Calculated properties

DFT-PBE predicts that BaCaAl<sub>7</sub>Ga in P2 (+1% biaxial strain parallel to (010)) has a unit cell dimension a of 6.388 Å, a lattice constant b of 6.294 Å, a length of lattice vector c of 6.493 Å, a mass per unit volume of 3.174 g cm⁻³, an average nearest-neighbor distance of 2.821 Å and a min. Ca–1NN distance of 3.406 Å.

DFT-PBEsol gives TaNb<sub>2</sub>P<sub>3</sub> in Fdd2 a unit cell dimension a of 4.690 Å, a lattice constant b of 14.07 Å, a length of lattice vector c of 11.28 Å, a mass per unit volume of 8.203 g cm⁻³, an average nearest-neighbor distance of 2.515 Å and a min. P–1NN distance of 2.514 Å.

DFT-PBE gives cubic strontium titanium oxide in Pm-3m a unit cell dimension a of 3.942 Å, a mass per unit volume of 4.972 g cm⁻³, an average nearest-neighbor distance of 2.135 Å and a shortest Ti–X distance (X any atom) of 1.971 Å. In experiments on it, a = 3.905 Å (cubic perovskite, single crystal, XRD) and the density is 5.13 g/cm³ (specific gravity).

DFT-PBE predicts that ordered Hf<sub>0.75</sub>Ti<sub>0.25</sub>N in R-3m (+0.8% biaxial strain parallel to (10-10)) has a unit cell dimension a of 3.162 Å, a length of lattice vector c of 31.13 Å, a mass per unit volume of 11.74 g cm⁻³, an average nearest-neighbor distance of 2.229 Å, a min. Hf–1NN distance of 2.228 Å and a longest Hf–neighbour distance in the first coordination sphere of 2.273 Å.

DFT-PBEsol predicts that Sr<sub>2</sub>TiNbO<sub>6</sub> in P4/mmm has a unit cell dimension a of 5.591 Å, a length of lattice vector c of 3.970 Å, a mass per unit volume of 5.513 g cm⁻³, an average nearest-neighbor distance of 2.138 Å, a min. Sr–1NN distance of 2.795 Å and a longest Sr–neighbour distance in the first coordination sphere of 2.801 Å.

DFT (r2SCAN) predicts that TaNbN2 in C2/m (-0.8% uniaxial strain along [100]) has a unit cell dimension a of 10.26 Å, a lattice constant b of 3.115 Å, a length of lattice vector c of 5.467 Å, a mass per unit volume of 11.61 g cm⁻³, an average nearest-neighbor distance of 2.138 Å and a min. N–1NN distance of 2.061 Å.

PBE+U predicts that GdPtIn<sub>4</sub> in Pmma has a unit cell dimension a of 8.285 Å, a lattice constant b of 4.472 Å and a length of lattice vector c of 7.774 Å.

DFT-PBE predicts that ordered Cd<sub>0.25</sub>Zn<sub>0.75</sub>O in Amm2 (+3% biaxial strain parallel to (001)) has a unit cell dimension a of 3.447 Å, a lattice constant b of 6.950 Å, a length of lattice vector c of 9.096 Å, a mass per unit volume of 5.677 g cm⁻³, an average nearest-neighbor distance of 2.034 Å and a min. Zn–1NN distance of 1.986 Å.

PBE+U predicts that EuZnCl4 in Pnna has a unit cell dimension a of 7.155 Å, a lattice constant b of 9.595 Å and a length of lattice vector c of 9.412 Å.

DFT-PBE gives SrPbTi<sub>2</sub>O<sub>6</sub> in P4/mmm (-1% uniaxial strain parallel to [001]) a unit cell dimension a of 3.962 Å, a length of lattice vector c of 7.831 Å, a mass per unit volume of 6.571 g cm⁻³, an average nearest-neighbor distance of 2.129 Å, a min. Pb–1NN distance of 2.802 Å and a longest Pb–neighbour distance in the first coordination sphere of 2.814 Å.

DFT-PBEsol predicts that tetragonal perovskite barium titanium oxide (-1% biaxial strain parallel to (110)) has a unit cell dimension a of 3.960 Å, a length of lattice vector c of 4.008 Å, a mass per unit volume of 6.162 g cm⁻³, an average nearest-neighbor distance of 2.096 Å, a min. Ba–1NN distance of 2.779 Å and a longest Ba–neighbour distance in the first coordination sphere of 2.856 Å. Experiment gives unstrained BaTiO3 (tetragonal perovskite, P4mm) a = 3.994 Å (300 K, powder XRD). Experiment gives unstrained BaTiO3 (tetragonal, P4mm) a density of 6.01 g/cm³ (single crystal).

DFT-PBEsol predicts that Ni2InSb in P21 has a unit cell dimension a of 4.928 Å, a lattice constant b of 5.095 Å, a length of lattice vector c of 5.232 Å, a mass per unit volume of 9.108 g cm⁻³, an average nearest-neighbor distance of 2.530 Å and a β angle of the conventional unit cell of 100.7 deg.

DFT-PBE gives VMn<sub>5</sub>P<sub>4</sub> in Cmc2<sub>1</sub> a unit cell dimension a of 3.386 Å, a lattice constant b of 12.41 Å and a length of lattice vector c of 11.73 Å.

DFT-PBEsol predicts that Li<sub>2</sub>BiNbO<sub>6</sub> in R3 (-1% biaxial strain parallel to (0001)) has a unit cell dimension a of 5.169 Å, a length of lattice vector c of 14.10 Å, a mass per unit volume of 6.285 g cm⁻³, an average nearest-neighbor distance of 1.959 Å, a min. Nb–1NN distance of 1.924 Å and a longest Nb–neighbour distance in the first coordination sphere of 2.043 Å.

DFT-PBE predicts that CuAu-ordered AlGaAs2 in P-4m2 (-1.5% biaxial strain in the (110) plane) has a unit cell dimension a of 4.058 Å, a length of lattice vector c of 5.650 Å, a mass per unit volume of 4.402 g cm⁻³, an average nearest-neighbor distance of 2.469 Å, a min. Ga–1NN distance of 2.478 Å and a longest Ga–neighbour distance in the first coordination sphere of 2.478 Å.

DFT-PBEsol gives Mn<sub>4</sub>N (tetramanganese nitride) in Pm-3m (+2.4% biaxial strain parallel to (111)) (remark: doubtful) a unit cell dimension a of 3.724 Å, a mass per unit volume of 7.522 g cm⁻³, an average nearest-neighbor distance of 2.009 Å, a min. Mn–1NN distance of 1.862 Å, a longest Mn–neighbour distance in the first coordination sphere of 2.668 Å and a perpendicular strain ε<sub>⊥</sub> along the (111) normal of -1.667 %. Measurements on unstrained Mn4N (Pm-3m) find a = 3.865 Å (powder, X-ray diffraction) and a density of 6.789 g/cm³ (X-ray density).